DFT results

When MoVN2 (P-6m2) (using the NbVN2 cell parameters) is calculated with DFT-LDA, the computed band gap is 0.00 eV.
We ran r2SCAN+SOC on MoAl2 (P6/mmm) and found that its elastic constant C13 is 76.12 GPa, its elastic constant C33 is 392.4 GPa, its elastic constant C44 is 66.05 GPa, its Poisson's ratio (Hill average) is 0.298, its longitudinal speed of sound in a polycrystal is 6.968 km/s and its transverse speed of sound in a polycrystal is 3.735 km/s.
We ran GGA-PBEsol on sodium yttrium sulfide (NaYS2) (R-3m) and found that its volume is 22.1 Å³ per atom. Measurements on it find a volume of 22.49 Å³/atom (302 K, diffraction).
When rhombohedral germanium monotelluride is calculated with RPBE, the computed band gap is 0.63 eV. Experimentally, GeTe (R3m) has a band gap of 0.6 eV (distorted rock salt).
When gamma titanium aluminide is calculated with GGA-PBE, the density of states within about 0.2 eV of the Fermi level is 0.906 states/eV per atom and the mean Fermi velocity is 3.684 10⁵ m/s.
When NbAl2Ir (P4/mmm) is calculated with PET-MAD-S 1.6 (machine-learned potential), the bulk modulus is 182 GPa.
We ran PBE+D3(BJ) on zinc blende silicon carbide (-0.8% strain applied along the [110] axis) and found that its hole mass (harmonic mean over directions) is 0.501 m_e, its energy relative to the unstrained cell is 1.024 meV/atom and its uniaxial stress, positive in tension is -3.803 GPa. Experimentally, unstrained SiC (3C, F-43m) has a hole mass of 0.45 m_e.
We ran GGA-PBEsol on ZrNbN (P3m1) (using the ZrWN cell parameters) and found that its computed band gap is 0.00 eV.
When Ti2VCN2 (P3m1) is calculated with GGA-PBEsol, the bulk modulus is 303 GPa.
We ran GGA-PBEsol on calcite calcium carbonate (uniaxial strain ∥ [0001]: +3%, transverse dimensions constant) and found that its mean distance to the nearest neighbour is 1.512 Å, its shortest distance from O to its first shell of neighbours is 1.296 Å and its longest distance from O to its first shell of neighbours is 1.296 Å.
We ran DFT-LDA on cubic Laves phase YPt2 and found that its volume is 17.8 Å³ per atom. When YPt2 (Fd-3m) is measured, the volume is 18.22 Å³/atom (diffraction).
We ran GGA-PBEsol on Cu2Al3 (P-3m1) ((0001)-plane biaxial strain: +2%) and found that its strain normal to the (0001) plane is -0.774 %.
We ran LAK on LuPd2Sb (Fm-3m) and found that its density of states within about 0.2 eV of the Fermi level is 0.209 states/eV per atom and its mean Fermi velocity is 5.587 10⁵ m/s.
When LaRu2 (P6/mmm) is calculated with r²SCAN, the volume is 22.8 Å³ per atom. Measurements on LaRu2 (Fd-3m) find a volume of 19.05 Å³/atom (diffraction).
When TaWN2 (P-6m2) is calculated with DFT-LDA, the density of states within about 0.2 eV of the Fermi level is 0.393 states/eV per atom and the mean Fermi velocity is 5.723 10⁵ m/s.
We ran GGA-PBEsol on tetragonal hafnium dihydride (+1.6% biaxial (001) strain at constant perpendicular cell length) and found that its density of states within about 0.2 eV of the Fermi level is 0.163 states/eV per atom, its mean Fermi velocity is 5.151 10⁵ m/s, its Drude plasma energy (mean over directions) is 3.976 eV, its Drude plasma energy (in the basal plane) is 3.946 eV, its Drude plasma energy (along c) is 4.036 eV and its resistivity times mean free path, ρλ (mean over directions) is 19.47 10⁻¹⁶ Ω m².